First-principles data

[DFT (r2SCAN)] AuBS2 (P3m1, #156): mass density = 6.961 g/cm^3, ⟨d_NN⟩ = 1.976 angstrom, cell parameter a = 3.370 angstrom, unit-cell parameter c = 6.596 angstrom, mean first-shell distance at the S site = 2.026 angstrom
[rSCAN] SnVO4 (Pnc2, #30): highest spin moment of any atom = 1.030 μB
[PET-OMAD-S (machine-learned potential)] rutile TiO2 (P42/mnm, #136), +2.4% [001] uniaxial strain: strain energy per atom = 6.376 meV per atom, applied uniaxial stress (σ > 0 for tension) = 8.255 GPa
[DFT-PBE] ordered Hf0.25Zr0.75N (P-3m1, #164), P-3m1-ordered, unlike-pair fraction 12%: average volume per atom = 12.0 Å³/atom
[DFT-PBEsol] ordered SnS1.5Se0.5 (Imm2, #44), -2.4% [100] uniaxial strain: electron effective mass = 0.35 mₑ
[DFT-PBE] polar orthorhombic ZrO2: cell parameter a = 5.309 angstrom, unit-cell parameter b = 5.085 angstrom, unit-cell parameter c = 5.114 angstrom, mass density = 5.928 g/cm^3, ⟨d_NN⟩ = 2.070 angstrom, smallest separation between any zirconium atom and another atom = 2.040 angstrom [observed: a = 5.26, b = 5.068, c = 5.077 Å (diffraction, on the paper's own axes); ZrO2 (phase not stated): density 6.1 g/cm³ (structural zirconia ceramic)]
[DFT-PBE] PbRe2O6 (R-3m), -2.4% uniaxial strain along [0001]: electronic density of states near the Fermi level (within about 0.4 eV) = 0.414 states/eV per atom, applied uniaxial stress (σ > 0 for tension) = -10.05 GPa
[WC] Sn4Cd2HfCa (P4/mmm, #123) (remark: doubtful): electronic density of states near the Fermi level (within about 0.2 eV) = 0.469 states/eV per atom
[DFT-PBEsol] MnPd2Cu (Fm-3m): calculated energy gap = 0.00 eV
[PET-OMat-S (machine-learned potential)] Ga2InP2Sb (Imm2, #44): E_form = -0.22 eV/atom
[PET-OMat-S (machine-learned potential)] Ge2BiSbSe5 (Cm, #8) (remark: without LO-TO splitting): ω_max(Γ) = 199 cm-1
[DFT-PBE] ordered Mg0.5Zn0.5F2 (P-421m, #113), +2% isotropic strain within the (001) plane: calculated E_g^dir = 4.875 eV
[r2SCAN+D3(BJ)] SnHg2PbO5 (P3m1, #156): electronic density of states near the Fermi level (within about 0.2 eV) = 0.163 states/eV per atom
[DFT-PBEsol] Cu3Ti-type SnCu3, -3% strain along the [001] axis, no transverse cell relaxation: ⟨d_NN⟩ = 2.584 angstrom, d_min(Sn–first shell) = 2.667 angstrom, longest Sn bond length in the first coordination shell = 2.725 angstrom
[DFT-PBE] ε-Ti2N (P42/mnm, #136): average volume per atom = 12.4 Å³/atom [observed: volume 12.37 Å³/atom (diffraction)]
[hybrid DFT (HSE06)] SbAlSe2Te, sheet, constrained to the SbScSe2Te lattice (remark: doubtful): E_vac − E_CBM = 4.23 eV